First-principles data

- SnGeSi2O8 [P1], +0.75% uniaxial strain along [001]: DFT (PBE) computed smallest direct gap 3.294 eV
- YScInN3 [I4mm], -2% biaxial strain in the (100) plane: WC computed smallest direct gap 0.459 eV
- NaGeNO [Pca21]: HSEsol computed smallest direct gap 4.413 eV
- rutile GeO2 [P42/mnm]: HSE06@PBE computed smallest direct gap 3.906 eV [experimental value: band gap 4.6 eV (rutile)]
- ordered Sn0.5Ge2.5N4 [R-3m]: PBE+D3(BJ) computed smallest direct gap 1.405 eV
- BaBrI [F-43m], at 8 GPa: DFT (PBEsol) computed smallest direct gap 3.761 eV [experimental value: BaBrI (Pnma) at ambient pressure: band gap 5.58 eV (measured exciton peak)]
- InScS3 [P63/mmc]: r²SCAN+rVV10 computed smallest direct gap 1.543 eV
- wurtzite boron phosphide: PBE0 computed smallest direct gap 4.383 eV [experimental value: BP (F-43m): smallest direct gap 4.25 eV (film, photo- and electroreflectance)]
- ruthenium(VIII) oxide (RuO4) [C2/c], +0.75% biaxial strain in the (100) plane: rev-vdW-DF2 computed smallest direct gap 2.409 eV
- carbon dioxide (CO2) [P6222]: DFT-LDA computed smallest direct gap 6.485 eV
- alpha-NaOH [Cmcm]: r2SCAN meta-GGA computed smallest direct gap 3.356 eV
- Pb2ZrHfO6 [P4mm]: HSE06 hybrid DFT computed smallest direct gap 3.728 eV
- Ag6GeCrS8 [Pm], +2% biaxial strain in the (010) plane: DFT-LDA (remark: doubtful: the gap is so narrow that the bands may be crossed or inverted) computed smallest direct gap 0.403 eV
- Ba2ZnN2 [I4/mmm]: LDA (VWN) computed smallest direct gap 0.415 eV
- SnGeSeTe [Pm], +3.6% shear strain between [100] and [010]: GLLB-SC computed smallest direct gap 1.073 eV
- KSbS2 [R-3m]: HSE06@PBE computed smallest direct gap 2.022 eV [experimental value: KSbS2 (C2/c): band gap 1.67 eV (polycrystal, 300 K, database entry flagged as not calculated)]
- orthorhombic ZnSiN2 [Pna21], +1% biaxial strain in the (001) plane: PBE0@PBE computed smallest direct gap 5.806 eV
- Na2PNO6 [Pm]: HSE06@PBE computed smallest direct gap 5.203 eV
- Sn2BiNbO6 [Pmm2]: optB86b-vdW computed smallest direct gap 1.776 eV
- InOBr [Pmmn], +3% uniaxial strain along [010]: GW (G0W0 from PBE) computed smallest direct gap 3.589 eV
- cubic GeTe [Fm-3m]: HSEsol computed smallest direct gap 0.332 eV
- ScN [P63mc], on the lattice of InN: DFT (PBE) computed smallest direct gap 2.901 eV [experimental value: unstrained ScN (rock-salt, Fm-3m): smallest direct gap 2.1 eV]
- HfZrGe2O8 [Pmm2], at 4 GPa: HSE06@PBE computed smallest direct gap 2.570 eV
- MgZn3Te4 [P3m1]: HSE06@PBE computed smallest direct gap 1.988 eV [experimental value: MgZn3Te4 (alloy, F-43m): band gap 2.4 eV (UV-vis-NIR transmittance)]